{"compound": "monoclinic P2S", "space_group": "P21/m", "method": "rVV10", "ω_max(Γ) of the simulation cell [cm-1]": 461.9}
{"compound": "trigonal HfPt2O6", "space_group": "P-31m", "method": "AM05+U", "calculated bandgap energy [eV]": 1.58}
{"compound": "AlAs", "space_group": "Pa-3", "method": "M06-SX", "calculated smallest valence-to-conduction band gap at the same k-point [eV]": 1.156, "experimental value": "AlAs (zincblende, F-43m): smallest direct gap = 3.02 eV (300 K, earlier measurement quoted from literature)"}
{"compound": "ilmenite-type LiNbO3", "space_group": "R-3", "system": "biaxially strained by -2% in the (11-20) plane", "method": "LAK", "calculated smallest valence-to-conduction band gap at the same k-point [eV]": 4.532, "experimental value": "unstrained LiNbO3 (R3c): smallest direct gap = 3.8 eV (single crystal, optical absorption)"}
{"compound": "tetragonal Co5SbTe2", "space_group": "I4/mmm", "method": "DFT (LDA)", "calculated bandgap energy [eV]": 0.00}
{"compound": "monoclinic CsRbK2Au2Sb2", "space_group": "Pm", "system": "biaxially strained by -1.5% in the (001) plane", "method": "DFT-PBEsol", "remark": "doubtful", "static dielectric constant κ": 13.6}
{"compound": "tetragonal ZnSnSb2", "space_group": "I-42d", "system": "-3% uniaxial deformation along [110]", "method": "DFT (r2SCAN)", "elastic strain energy [meV atom⁻¹]": 6.942, "tension-positive uniaxial stress [GPa]": -2.365}
{"compound": "cubic ZnLaYAl", "space_group": "F-43m", "method": "LDA (VWN)", "density of states N(E) averaged over approximately E_F ± 0.2 eV [states/eV per atom]": 0.902, "mean Fermi speed [10⁵ m/s]": 2.732}